DFT results

Q: What does PBEsol give for Au$_{2}$GeSSe$_{2}$ [Cmc2$_{1}$, #36] (remark: without LO-TO splitting)?
A: The highest zone-center phonon frequency is 375 cm-1.

Task: estimate the SevenNet-l3i5 (machine-learned potential) result for MgHfAg4 [Cmmm] (remark: without LO-TO splitting).
Answer: highest zone-center phonon frequency 219 cm-1

Q: What does r²SCAN+D3(BJ)-ATM give for SnC [P42/mnm] (+0.5% uniaxial strain along [001]) (remark: without LO-TO splitting)?
A: The highest zone-center phonon frequency is 698 cm-1.

Task: estimate the SevenNet-0 (machine-learned potential) result for In$_{2}$Ni$_{3}$Te$_{2}$ [R$\bar{3}$m, #166] (remark: without LO-TO splitting).
Answer: highest zone-center phonon frequency 280 cm-1

Q: What does r²SCAN give for AgH$_{6}$IrPb [P3m1, #156] (remark: without LO-TO splitting)?
A: The highest zone-center phonon frequency is 2056 cm-1.

Q: What does EAM (force field) give for Pd2AuCu3 [P4/mmm] (remark: without LO-TO splitting)?
A: The highest zone-center phonon frequency is 208 cm-1.

Q: What does HSE06 give for Cd2Be2SSe3 [P3m1] (remark: without LO-TO splitting)?
A: The highest zone-center phonon frequency is 601 cm-1.

Task: estimate the PET-OMAD-S (machine-learned potential) result for silicon disulfide (SiS$_{2}$) [Pna2$_{1}$, #33] (remark: without LO-TO splitting).
Answer: highest zone-center phonon frequency 560 cm-1
In experiments on SiS2 (bulk chain structure of edge-sharing tetrahedra, Ibam), the highest zone-centre phonon is 630 cm⁻¹ (Raman).